Computed values

compound; symmetry; system; functional; remark; result; lab value
Al2In3NP4; R3m; -; PET-OMat-S (machine-learned potential); -; volume 22.0 Å^3/atom; -
GaAl2In2Y3N8; Cm; -1.2% uniaxial strain along [100]; PBE0+D3(BJ); -; theoretical lowest direct bandgap 3.265 eV; -
BiAlSe3; R3c; -; MACE-MPA-0 (machine-learned potential); -; "C44 12.15 GPa; polycrystalline Poisson's ratio ν (Hill average) 0.367; longitudinal wave velocity of the polycrystalline aggregate 3.195 km/s; polycrystalline transverse sound velocity 1.463 km/s; elastic-constant Debye temperature TD 166.4 K"; -
BaSrDyNbO6; F-43m; -; GGA-PBE; -; volume 15.2 Å^3/atom; -
Mo3Ti2HfN6; P3m1; +0.8% biaxial strain in the (0001) plane; r²SCAN; -; "lattice parameter along the a axis 2.933 Å; c 16.63 Å; mass density 8.658 g/cm3; avg. NN distance rNN 2.171 Å; shortest Ti–neighbor distance in the first coordination shell 2.116 Å; d_max from Ti to its first coordination shell 2.148 Å"; -
vanadium diboride (VB2); P63/mmc; -; MACE-MPA-0 (machine-learned potential); -; volume 8.4 Å^3/atom; VB2 (P6/mmm): volume = 7.82 Å³/atom (diffraction)
Si5C4Ge; Cm; -; PET-OMat-S (machine-learned potential); -; "modulus of rigidity (Hill average) 116.0 GPa; Hill-averaged Young's modulus 279.2 GPa"; -
Zn2Cd2S3Se; P3m1; +0.5% uniaxial strain along [0001]; GGA-PBEsol; -; mean strain normal to the load axis -0.175 %; -
Fe2RuLaO6; R3; -; PET-OMat-S (machine-learned potential); -; C44 45.62 GPa; -
TeMoO6; -; 2D sheet; DFT-LDA; doubtful; work function 9.62 eV; -
Cu7InO4; C2/m; -3% biaxial strain in the (100) plane; MACE-MPA-0 (machine-learned potential); -; "strain energy 2.718 meV atom⁻¹; average of the two in-plane principal stresses (tension taken as positive) -0.883 GPa"; -
PZT 50/50 (Pb2ZrTiO6); P4/mmm; at 7.5 GPa; GGA-PBEsol; -; theoretical lowest direct bandgap 2.205 eV; -
Ge2Si; Imma; +0.75% shear strain between [001] and [100]; rev-vdW-DF2; doubtful: the k-points may have missed a band edge, or a crossing of bands; theoretical band gap 0.40 eV; -
Cr2Nb3N5; C2/m; +3.6% biaxial strain in the (100) plane; GGA-PBE; -; magnetic moment 0.51 Bohr magnetons per atom; -
Al4TeSe2S; P3m1; -; PBE+D3(BJ); -; directional harmonic mean hole mass ⟨1/mh*⟩⁻¹ 0.309 m0; -
Fe11MoY; Imm2; -; GGA-PBE; -; "lattice parameter along the a axis 4.696 Å; cell length b 8.422 Å; c 8.513 Å"; -
PtSSe; C2/m; -; PBE+D3(BJ); -; volume 18.8 Å^3/atom; -
Ni3PdFe2Mn2; P4mm; -0.75% uniaxial strain along [001]; GGA-PBEsol; -; "DOS within ~0.2 eV of EF 0.796 states/eV per atom; spin polarization near the Fermi level -45.38 %; largest single-site spin moment (m_max) 3.445 μB; strain energy 0.209 meV atom⁻¹; σ_uniaxial (tensile > 0) -0.919 GPa"; -
SiC3; Imm2; +3% uniaxial strain along [100]; HSE06@PBE; -; theoretical band gap 1.73 eV; -
NiPtCoRu; Pmmm; -; PET-OMat-S (machine-learned potential); -; bulk elastic modulus 209 GPa; -
MoSi2-type AlCr2; -; +2% uniaxial strain along [110]; GGA-PBEsol; -; "DOS within ~0.2 eV of EF 0.845 states/eV per atom; mean magnitude of the group velocity on the Fermi surface 2.714 10⁵ m/s; strain energy 4.750 meV atom⁻¹; σ_uniaxial (tensile > 0) 6.264 GPa"; -
tin monoxide (SnO); -; 2D sheet, +4.8% uniaxial strain along a shortest lattice vector, other dimensions held; HSEsol; -; theoretical lowest direct bandgap 3.624 eV; -
SbMnO3; I4mm; -; r2SCAN+rVV10; -; largest single-site spin moment (m_max) 3.515 μB; -
Li5NCl2; R-3m; +1.5% uniaxial strain along [1-100], other dimensions held; PET-MAD-S 1.6 (machine-learned potential); -; "strain energy 0.810 meV atom⁻¹; σ_uniaxial (tensile > 0) 1.238 GPa"; -